DFT results

Calculations on Rb4NiO4 in C2/m with DFT-r2SCAN (remark: doubtful) yield a calculated band gap of 0.2 eV.
Calculations on monoclinic C8H10 in P2_1/c (external pressure of 2 GPa) with HSE06+D3 yield a volume of 8 Å³/atom. Experimentally, C8H10 (P21/c) at ambient pressure has a volume of 9.18 Å³/atom (160 K, diffraction).